Simulation summary

Within HSE06 hybrid DFT, In2SnSTe2 in P3m1 (remark: without LO-TO splitting) is found to have a highest-frequency Γ mode without LO–TO splitting of 186 cm⁻¹.
Within HSE06 hybrid DFT, LaInSe2 in R3m (remark: without LO-TO splitting) is found to have a highest-frequency Γ mode without LO–TO splitting of 154 cm⁻¹.
GaIn3Sb3As in Pmm2 was studied in r2SCAN meta-GGA (remark: without LO-TO splitting), where its highest-frequency Γ mode without LO–TO splitting equals 217 cm⁻¹.
Within PET-OMAD-S (machine-learned potential), TiRhIrIn in F-43m (remark: without LO-TO splitting) is found to have a highest-frequency Γ mode without LO–TO splitting of 207 cm⁻¹.
MgAl4As4Se in R3m was studied in GGA-PBEsol (remark: without LO-TO splitting), where its highest-frequency Γ mode without LO–TO splitting equals 378 cm⁻¹.
V2NbMoC3 in R3m was studied in SevenNet-l3i5 (machine-learned potential) (remark: without LO-TO splitting), where its highest-frequency Γ mode without LO–TO splitting equals 626 cm⁻¹.
Within GGA-PBEsol, Na2LiRhCl6 in R3 (+1.6% uniaxial deformation along [0001]) (remark: without LO-TO splitting) is found to have a highest-frequency Γ mode without LO–TO splitting of 331 cm⁻¹.
Within MACE-MPA-0 (machine-learned potential), BaCuGe3 in I4mm (remark: without LO-TO splitting) is found to have a highest-frequency Γ mode without LO–TO splitting of 169 cm⁻¹.
Within DFT-LDA, Ca2HgCuP2 in P-6m2 (remark: without LO-TO splitting) is found to have a highest-frequency Γ mode without LO–TO splitting of 365 cm⁻¹.
ZrTiSnS6 in P3m1 (-2% uniaxial strain along [11-20]) was studied in r²SCAN+D3(BJ) (remark: without LO-TO splitting), where its highest-frequency Γ mode without LO–TO splitting equals 381 cm⁻¹.
Within rVV10, Ge3S2SeTe3 in R3 (on the lattice of Hf3S2SeTe3) (remark: without LO-TO splitting) is found to have a highest-frequency Γ mode without LO–TO splitting of 244 cm⁻¹.
Within PET-MAD-S 1.6+D3(BJ) (machine-learned potential), ordered Cd0.25Hg0.75O in Pm (remark: without LO-TO splitting) is found to have a highest-frequency Γ mode without LO–TO splitting of 587 cm⁻¹.
Within r2SCAN meta-GGA, Ti2Te in P6_3/mmc (remark: without LO-TO splitting) is found to have a highest-frequency Γ mode without LO–TO splitting of 321 cm⁻¹.
AcAg2BS4 in I222 (uniaxial ε_[100] = -3.6%, ε⊥ = 0) was studied in r2SCAN meta-GGA (remark: without LO-TO splitting), where its highest-frequency Γ mode without LO–TO splitting equals 643 cm⁻¹.
Within HSE06 hybrid DFT, BaHfBi2 in R-3m (remark: without LO-TO splitting) is found to have a highest-frequency Γ mode without LO–TO splitting of 127 cm⁻¹.
Within SOGGA, YTiInGa in F-43m (remark: not the ground state; without LO-TO splitting) is found to have a highest-frequency Γ mode without LO–TO splitting of 187 cm⁻¹.
Within GGA-PBEsol, CsRb2MgBr5 in Immm ((100) in-plane biaxial strain of -1.5%) (remark: without LO-TO splitting) is found to have a highest-frequency Γ mode without LO–TO splitting of 231 cm⁻¹.
Within r2SCAN meta-GGA, CaAuSb in P6_3mc (-1.2% uniaxial deformation along [1-100]) (remark: without LO-TO splitting) is found to have a highest-frequency Γ mode without LO–TO splitting of 211 cm⁻¹.
CuAt in F-43m was studied in PBEsol+SOC (remark: without LO-TO splitting), where its highest-frequency Γ mode without LO–TO splitting equals 127 cm⁻¹.
Within HSE06 hybrid DFT, AlB3NAs3 in Pm (remark: without LO-TO splitting) is found to have a highest-frequency Γ mode without LO–TO splitting of 977 cm⁻¹.
BaAg2SnS4 in I222 (-2.4% uniaxial deformation along [010]) was studied in HSE06 hybrid DFT (remark: without LO-TO splitting), where its highest-frequency Γ mode without LO–TO splitting equals 358 cm⁻¹.
Within GGA-PBEsol, β-cristobalite SiO2 in I-42d (remark: without LO-TO splitting) is found to have a highest-frequency Γ mode without LO–TO splitting of 1111 cm⁻¹. In experiments on SiO2 (P42/mnm), the highest zone-centre phonon is 966.2 cm⁻¹ (Raman).
Within GGA-PBEsol, Ba2LuAsO6 in Fm-3m (remark: without LO-TO splitting) is found to have a highest-frequency Γ mode without LO–TO splitting of 724 cm⁻¹.
Within r2SCAN meta-GGA, ilmenite-type MnNiO3 (-3% biaxial (0001) strain at constant perpendicular cell length) (remark: without LO-TO splitting) is found to have a highest-frequency Γ mode without LO–TO splitting of 722 cm⁻¹.
Within PET-OMat-S (machine-learned potential), NaAsS2 in C2/c (remark: without LO-TO splitting) is found to have a highest-frequency Γ mode without LO–TO splitting of 358 cm⁻¹.
Within HSE06 hybrid DFT, Sr4ZnIn in P4/mmm (+1.2% uniaxial deformation along [001]) (remark: without LO-TO splitting) is found to have a highest-frequency Γ mode without LO–TO splitting of 112 cm⁻¹.
Ca3CuSn2 in P4/mmm was studied in HSE06 hybrid DFT (remark: without LO-TO splitting), where its highest-frequency Γ mode without LO–TO splitting equals 182 cm⁻¹.
Within GGA-PBEsol, LiBaAgVSe4 in I-4 (remark: without LO-TO splitting) is found to have a highest-frequency Γ mode without LO–TO splitting of 329 cm⁻¹.
double perovskite strontium aluminum tantalate in Fm-3m was studied in GGA-PBEsol (remark: without LO-TO splitting), where its highest-frequency Γ mode without LO–TO splitting equals 859 cm⁻¹.
Within HSE06 hybrid DFT, Sc3N2 in P-3m1 ((0001) in-plane biaxial strain of +1.5%) (remark: without LO-TO splitting) is found to have a highest-frequency Γ mode without LO–TO splitting of 536 cm⁻¹.
Within SevenNet-0 (machine-learned potential), Zr2CoGe in P2_1/m (remark: without LO-TO splitting) is found to have a highest-frequency Γ mode without LO–TO splitting of 225 cm⁻¹.
HfCoGe2 in P4/nmm ((110) in-plane biaxial strain of +1.5%) was studied in r2SCAN meta-GGA (remark: without LO-TO splitting), where its highest-frequency Γ mode without LO–TO splitting equals 311 cm⁻¹.